Computed values

We ran PET-MAD-S 1.6 (machine-learned potential) on BaMoO4 (I41/amd) and found that its volume is 19.0 Å3/atom. Experiment gives BaMoO4 (I41/a) a volume of 16.67 Å³/atom (298 K, diffraction).
When triclinic AuBr6Se2 (P-1) (under an applied pressure of 3 GPa) is calculated with r2SCAN+D3(BJ), the volume is 26.8 Å3/atom.
When tetragonal BFe5Pb2 (I4/mcm) is calculated with DFT (r2SCAN), the volume is 15.2 Å3/atom.
We ran SevenNet-0 (machine-learned potential) on trigonal ordered AgIn0.5Ga0.5Se2 (P-3m1) and found that its volume is 26.4 Å3/atom.
We ran PET-OMat-S (machine-learned potential) on tetragonal GeW7 (I4/mmm) and found that its K_0 is 270 GPa.
When Pt4Cu3Sn (I4/mmm) is calculated with hybrid DFT (HSE06), the theoretical E_g is 0.00 eV.
When Co3Pt4Cu5 (P3m1) is calculated with PBEsol+DMFT, the maximum PM-phase persistent d-shell moment is 1.458 μ_B, the instantaneous d-shell moment (maximum over sites) is 1.868 μ_B and the mass enhancement m*/m is 2.625.
When 3C-AlN ([110]–[001] shear strain: +3%) is calculated with DFT (LDA) (remark: doubtful), the average electron effective mass is 0.37 mₑ.
When cubic KN2V (Fd-3m) is calculated with hybrid DFT (HSE06) (remark: without LO-TO splitting), the maximum zone-center phonon frequency (no LO-TO splitting) is 1137 1/cm.
We ran DFT (r2SCAN) on hexagonal C2GeHf4Zn (P-6m2) and found that its enthalpy of formation is -0.78 eV per atom.
We ran DFT (r2SCAN) on Cu2Al5 (I4/mmm) and found that its volume is 14.4 Å3/atom.
When VCoGe2 (P4/nmm) is calculated with PBEsol+DMFT, the maximum PM-phase persistent d-shell moment is 0.433 μ_B, the instantaneous d-shell moment (maximum over sites) is 1.945 μ_B and the mass enhancement m*/m is 1.438.
When rhombohedral B6LaY2 (R-3m) ((0001) plane strained biaxially by +3%, remaining dimensions unchanged) is calculated with HSEsol, the electronic density of states near the Fermi level (within about 0.2 eV) is 0.339 states/eV per atom.
When monoclinic B8MnRe7 (Cm) (keeping the MnFe7B8 lattice) is calculated with DFT (PBEsol), the electronic density of states near the Fermi level (within about 0.4 eV) is 0.427 states/eV per atom.
When rhombohedral HoNaO2 (R-3m) is calculated with DFT (LDA), the net magnetization is 1.00 μ_B/atom.
When CO2-III (Cmce) is calculated with HSE06+D3, the lattice parameter c is 6.562 Å, the mass per unit volume is 1.605 g/cc, the avg. NN distance r_NN is 1.162 Å, the smallest first-neighbour distance of carbon is 1.162 Å and the longest C bond length in the first coordination shell is 1.162 Å. As measured, CO2 (dry ice, Pa-3) has a density of 1560 kg/m³, or 1.56 g/cm³.
We ran DFT (r2SCAN) on monoclinic AgGe2Te3 (C2/c) and found that its volume is 25.6 Å3/atom.
When MoAgCl6 (R-3) (+1% uniaxial strain along [1-100]) is calculated with hybrid DFT (HSE06), the maximum site-projected spin moment is 0.785 μ_B.
We ran rev-vdW-DF2 on monoclinic N (C2/m) (under an applied pressure of 2 GPa) and found that its volume is 16.0 Å3/atom.
When Hf3Si3N8 (R3) (+3% biaxial strain in the (0001) plane) is calculated with MS2, the strain energy is 16.29 meV per atom and the average in-plane stress (tensile positive) is 7.147 GPa.
When tetragonal Cr7Ga (I4/mmm) is calculated with DFT (PBEsol) (remark: doubtful), the elastic tensor component C13 is 94.55 GPa, the elastic tensor component C33 is 345.4 GPa, the elastic tensor component C44 is 113.7 GPa, the maximum site-projected spin moment is 1.114 μ_B, the Poisson's ratio ν_H in the Hill approximation is 0.172 and the longitudinal wave speed c_L in a polycrystal is 6.093 km/s.
When NaGeO (I4/mmm) is calculated with hybrid DFT (HSE06), the electronic density of states near the Fermi level (within about 0.2 eV) is 0.211 states/eV per atom.
We ran mBJ on monoclinic Hg2MgS3 (Cc) (-1.2% axial strain in the [010] direction) and found that its theoretical minimum direct band gap is 1.785 eV.
When tetragonal OTi2Zr2 (P4/mmm) is calculated with DFT (r2SCAN), the electronic density of states near the Fermi level (within about 0.2 eV) is 1.001 states/eV per atom.
When monoclinic Ba5N6Y (C2/m) is calculated with DFT (LDA), the theoretical E_g is 0.00 eV.
When hexagonal AlCr3N2 (P63/mmc) (keeping the Ti3AlN2 lattice) is calculated with SevenNet-l3i5 (machine-learned potential), the isotropic shear modulus μ (Hill approximation) is 35.45 GPa, the Young's modulus E in the Hill approximation is 98.48 GPa, the elastic tensor component C11 is 210.0 GPa, the elastic tensor component C12 is 122.9 GPa, the elastic tensor component C13 is 110.0 GPa and the elastic tensor component C33 is 224.8 GPa.
We ran DFT (LDA) on trigonal RhSn4 (P3121) (+2% equibiaxial strain in (11-20)) and found that its electronic density of states near the Fermi level (within about 0.4 eV) is 0.353 states/eV per atom.
When RuPd2NiSi4 (Pm) (+1% uniaxial strain along [010], other dimensions held) is calculated with r2SCAN+rVV10, the electronic density of states near the Fermi level (within about 0.2 eV) is 0.228 states/eV per atom.
When tetragonal AuCu2Mg (I-4m2) is calculated with DFT (r2SCAN), the enthalpy of formation is -0.21 eV per atom.
We ran BEEF-vdW on tetragonal ordered SrZn1.5Cd2.5 (P-4m2) and found that its enthalpy of formation is -0.23 eV per atom.
When CaPbAl2O5 (Cm) is calculated with DFT (r2SCAN), the photon energy at which the absorption coefficient reaches 10 μm⁻¹ is 3.365 eV, the reflectance (589 nm) is 14.19 %, the 589 nm refractive index is 2.208, the k at 589 nm is 0.000, the 193 nm refractive index is 2.185 and the k at 193 nm is 1.029.
We ran WC on RhCo7 (Fm-3m) (+4.5% biaxial strain in the (001) plane) and found that its strain energy is 30.39 meV per atom and its average in-plane stress (tensile positive) is 8.478 GPa.